crystal; symmetry; case; functional; remark; atomic volume [Å³/atom]; observed
CGeSn₄; Cm; under an applied pressure of 1.5 GPa; HSE06; -; 24.9; -
MnSn₄; Im-3m; -; MACE-MPA-0 (machine-learned potential); -; 25.1; -
MoSe₆SnZr; R3; -; BEEF-vdW; -; 27.3; -
Ba₃InO; Pm-3m; +3% biaxial strain parallel to (001); TM; -; 33.6; -
Be₄O₃S; Amm2; -2% biaxial strain parallel to (001); PBEsol; -; 8.6; -
LaMoO₆Ra₂; Fm-3m; -1% biaxial strain parallel to (001); r2SCAN; -; 16.2; -
Mg₂Pt₂Y; I4/mmm; -; HSE06; -; 19.9; -
C₂Lu₂Mg; P-3m1; -; PET-OMat-S (machine-learned potential); -; 15.3; -
eta-AuSn₄; Ccce; -; optB88-vdW; -; 27.1; AuSn4 (Aea2): volume 24.84 Å³/atom (diffraction)
ZrSnPtTe6; Cm; -; HSE06+D3(BJ); -; 27.0; -
Ba₄BrSbTe₂; I4/mmm; -; PBEsol; -; 41.1; -
Al₂GaN₄Sc; P4mm; -; PET-MAD-S 1.6 (machine-learned potential); -; 9.4; -
AgGaHg₂Te₄; I-42m; -; HSEsol; -; 31.8; -
ZnCdH2O2F2; Pm; -; r2SCAN; -; 10.2; -
CdSnS2; P4/mmm; -; HSE06; -; 22.3; -
MnTe; Cmc21; -; PBEsol; -; 29.0; MnTe (P63/mmc): volume 25.25 Å³/atom (diffraction)
Al₃As₂P; Imm2; -; LDA; -; 21.4; -
ZrNi2P2; P-3m1; -; PBEsol; -; 14.0; -
MoSiZr; P-62m; -; PBEsol; -; 16.4; -
BaGaSi; P-6m2; -; PET-OMat-S (machine-learned potential); -; 27.3; -
AuCNO; Cmcm; -; r2SCAN+D3(BJ); -; 15.1; -
Fe₂Gd₂Mn; Immm; under an applied pressure of 2.5 GPa; PBEsol; -; 16.6; -
BiO₂Sb₃Se₄; Cm; -; r2SCAN; -; 24.1; -
InMn₂O₆Sb; R3; -; PBEsol; not the ground state; 11.8; -
AlAsIn₃Sb₃; Pmm2; -; PBEsol; -; 31.4; -
LaO₂Y; R-3m; under an applied pressure of 3 GPa; r2SCANh; -; 20.3; -
LaPt2Zn2; Fmmm; -; PET-MAD-S 1.6 (machine-learned potential); -; 19.4; -
In₃NO₃; R-3m; -; r2SCAN; -; 13.7; -
As₂Ru₂Sr; I4/mmm; -; PBEsol; -; 19.0; -
In₃Ni₂; P-3m1; +1% biaxial strain parallel to (11-20); PET-OMAD-S (machine-learned potential); -; 17.6; unstrained In3Ni2 (P-3m1): volume 17.65 Å³/atom (diffraction)
Br₃Ca₃P; Pm-3m; under uniaxial strain of -1.5% in the [001] direction; LDA; -; 26.3; -
PdIn2; Fm-3m; -; TM; -; 21.4; -